monoclinic Fe₈Ti₃O₁₈ [C2/m, #12] / HSE06 / formation energy -2.15 eV per atom
tetragonal Ti₂CuSn [I4/mmm, #139] / r2SCAN / formation energy -0.29 eV per atom
tetragonal V₅B₂As [I4/mcm, #140] / PBEsol / formation energy -0.76 eV per atom
MoMn5C2 [Cmmm] / r2SCAN / shear modulus 91 GPa / Young's modulus 225 GPa
Ag2RhF6 [P42/mnm] / r2SCAN / formation energy -1.54 eV per atom
orthorhombic hafnium(IV) oxynitrate [Pbcn, #60] / r2SCAN+rVV10 / net magnetic moment 0.00 μB per atom
monoclinic indium sesquitelluride [Cc, #9], gap: G0W0, wavelength: 589, thickness: 500 / r2SCAN+rVV10 with independent particles and G0W0's gap / spread of the onset of absorption between polarisations 0.47 eV / absorption coefficient at 589 nm 5.34 per μm / limiting solar efficiency of a film 500 nm thick 27.4 % / electronic permittivity by independent particles 8.77
triclinic BiTaSe₄ [P-1, #2] / r2SCAN+rVV10 / formation energy -0.64 eV per atom
orthorhombic Er(OH)Se [Pnma, #62] / r2SCAN+rVV10 / volume 15.9 Å³ per atom
Ti2GeSi3 [Pmmn] / r2SCAN / net magnetic moment 0.00 μB per atom
Ni3SnTe4 [R3m] / r2SCAN+rVV10 / net magnetic moment 0.00 μB per atom
monoclinic MoSbO₅ [Pc, #7] / PET-MAD, harmonic, on a structure that the potential relaxed and DFT didn't / lowest optical phonon at Γ (negative if imaginary) by a learned potential 35 cm⁻¹ / highest phonon at Γ without the LO shift by a learned potential 979 cm⁻¹ / lowest phonon among the waves that double the cell (negative if imaginary) by a learned potential 17 cm⁻¹ / most imaginary phonon (negative, or 0 if there is none) by a learned potential 0 cm⁻¹ / top of the phonon spectrum by a learned potential 984 cm⁻¹ / mean phonon frequency by a learned potential 377 cm⁻¹
orthorhombic NbNi [Pnma, #62], non-spin-polarized / r2SCAN / formation energy -0.12 eV per atom [measured: Nb6.5Ni6.5 (alloy, R-3m): formation enthalpy -0.2342 eV/atom (calorimetry)]
tetragonal BaRh₄Si₄ [I4/m, #87] / r2SCAN / volume 17.6 Å³ per atom
monoclinic Tl₃ScO₃ [C2/m, #12] / r2SCAN / volume 21.4 Å³ per atom
rhombohedral MgSc₂TiS₆ [R-3, #148] / r2SCAN / formation energy -1.85 eV per atom
triclinic Cu₂SiO₃ [P1, #1] / r2SCAN / density 4.30 g/cm³ / cohesive energy 5.18 eV/atom
(11-20)-oriented hexagonal NaAu₃Sn₄ surface [P6₃mc, #186] / r2SCAN / surface energy 0.53 J/m²
orthorhombic Co₂PdSb₂ [Immm, #71] / r2SCAN / volume 19.1 Å³ per atom
Cd4GeTe6 [Cc] / HSE06+D3 / calculated band gap 0.66 eV
tetragonal Co₂PdIn₂ [I4/mmm, #139] / r2SCAN / density 9.07 g/cm³ / energy above competing phases 279 meV/atom / cohesive energy 3.68 eV/atom / states at Fermi level 0.47 per eV per atom
orthorhombic ZrTi₂Co [Cmcm, #63] / PBEsol / shear modulus 39 GPa / Young's modulus 106 GPa
monoclinic PbCd₃O₂(OH)₄F₂ [P2/m, #10] / r2SCAN+rVV10 / shear modulus 35 GPa / Young's modulus 94 GPa
orthorhombic WNiCu₂ [Pmc2₁, #26] / r2SCAN / volume 12.4 Å³ per atom
orthorhombic Ba₂BiCoO₅ [Ima2, #46] / r2SCAN+U / volume 16.8 Å³ per atom
orthorhombic arsenious oxide [Pnn2, #34] / HSE06+D3 / formation energy -1.18 eV per atom [measured: As2O3 (phase not stated): formation enthalpy -155 kcal/mol (298 K)]
Tl9BiTe6 [I4/m] / r2SCAN+rVV10 / bulk modulus 30 GPa
monoclinic ScTaS₄ [P2/c, #13], non-spin-polarized / r2SCAN+rVV10 / density 4.60 g/cm³ / cohesive energy 5.69 eV/atom
orthorhombic Zr₄PtGa₃ [Imm2, #44] / r2SCAN / net magnetic moment 0.00 μB per atom
Ruddlesden–Popper Sr₄Cr₃O₁₀ / r2SCAN / formation energy -2.73 eV per atom
W2Ni3B [P63/mmc] / r2SCAN / shear modulus 123 GPa / Young's modulus 324 GPa
orthorhombic Ba₄TaV₃O₁₂ [Immm, #71] / r2SCAN / formation energy -3.08 eV per atom